r2SCAN+D3 run on alpha-GeSe (Pnma) (remark: D3 may have made this false) finished: theoretical direct band gap = 1.08 eV [experiment: smallest direct gap = 1.21 eV (orthorhombic layered, 300 K, photoreflectance)]
HISS run on PrLuSe3 (praseodymium lutetium selenide) (Cmcm, no. 63), geometry: r2SCAN-rVV10 (remark: 4f levels left out) finished: theoretical band gap = 1.4 eV [experiment: band gap = 1.56 eV (powder, diffuse reflectance)]
B3LYP run on Os (P63/mmc, no. 194) finished: TD = 467 K [experiment: Debye temperature = 500 K (0 K)]
HSE06+D3 run on GdN (Fm-3m) finished: V/N = 15 Å3/atom [experiment: volume = 15.62 Å³/atom (diffraction)]
RPBE run on BiTeI (P3m1, no. 156) (remark: it relaxed far from the starting structure) finished: static k value = 20
revTPSS run on tetragonal BaWO4 finished: formation energy = -2.6 eV per atom [experiment: formation enthalpy = -402 kcal/mol (298 K)]
r2SCAN+D4 run on YbAs (Fm-3m) finished: length of lattice vector a = 5.755 Å [experiment: a = 5.698 Å (NaCl type)]
vdW-DF-cx run on A15 V3Si finished: formation energy = -0.5 eV per atom [experiment: formation enthalpy = -163 kJ/mol (give or take 0.018, at 298.15 K, by fluorine combustion calorimetry)]